DFT results

Calculations on trigonal Rh₉Ta₂Zr (space group No. 164) with optB88-vdW yield a computed E_gap of 0.00 eV.
Calculations on cubic SnV₆W (space group No. 200) with PBEsol yield a computed E_gap of 0.00 eV.
Calculations on Sn4SSe2Te (space group Cmmm) with HSE06 yield a computed E_gap of 0.00 eV.
Calculations on ZnAlAsS (space group R3m) (+1% biaxial strain in the (10-10) plane) with HSE06 yield a computed E_gap of 2.14 eV.
With GW (G0W0 from HSE06), we obtain for trigonal GaO₆Sc₃ (space group No. 164) (on the lattice of Sc3InO6) a computed E_gap of 4.18 eV.
Calculations on cubic HgKPSr (space group No. 216) with r²SCAN yield a computed E_gap of 1.14 eV.
With TASK, we obtain for NbIr3 (space group Pm-3m) a computed E_gap of 0.00 eV.
Calculations on tetragonal Cd₂HgMgTe₄ (space group No. 111) (at 1 GPa) with r²SCAN yield a computed E_gap of 1.13 eV.
Calculations on tetragonal Ni₂Si₂Zr (space group No. 139) with LAK yield a computed E_gap of 0.00 eV.
With HSE06, we obtain for tetragonal Ge₃Nb₄Ni₄Si (space group No. 107) (-0.75% uniaxial strain along [110]) a computed E_gap of 0.00 eV.
Calculations on monoclinic Nb₅W (space group No. 12) with HSE12s yield a computed E_gap of 0.00 eV.
With SOGGA11-X, we obtain for monoclinic AgAuCl₄ (silver tetrachloroaurate) (space group No. 15) (+1% biaxial strain in the (001) plane) a computed E_gap of 3.82 eV.
Calculations on tetragonal hafnia with HSE06 yield a computed E_gap of 6.36 eV. Measurements on HfO2 (phase not stated) find a band gap of 5.5 eV (approximate).
Calculations on Y6Zn3HgIn2 (space group I4mm) with r²SCAN yield a computed E_gap of 0.00 eV.
Calculations on tetragonal ordered Zr₀.₅Hf₁.₅Ta (space group No. 123) with HSE03 yield a computed E_gap of 0.00 eV.
Calculations on trigonal AuNi₂PtSi₂ (space group No. 156) with HSE06 yield a computed E_gap of 0.00 eV.
With HSE12, we obtain for hexagonal calcium hydride (started as P63/mmc) a computed E_gap of 1.82 eV.
Calculations on coloradoite (mercury telluride) with BLYP yield a computed E_gap of 0.00 eV. Measurements on it find a band gap of 0 eV (a semimetal, at an unstated temperature).
With rVV10, we obtain for monoclinic Al₃Ca₃CoCu₂Sr₃ (space group No. 8) (at 2 GPa) a computed E_gap of 0.00 eV.
With PBEsol+DMFT, we obtain for monoclinic AsCPV₂ (space group No. 10) a computed E_gap of 0.00 eV.
With OFR2, we obtain for fluorite-type BaBr2 (space group Fm-3m) a computed E_gap of 4.78 eV.
With DD-RSH-CAM, we obtain for monoclinic Ca₂O₃Zn (space group No. 11) a computed E_gap of 6.23 eV.
With r2SCANh, we obtain for monoclinic Cd₂SnO₄ (cadmium stannate) (space group No. 12) a computed E_gap of 1.81 eV.
Calculations on ZnFeP2O7 (space group P1) with SCAN yield a computed E_gap of 1.41 eV.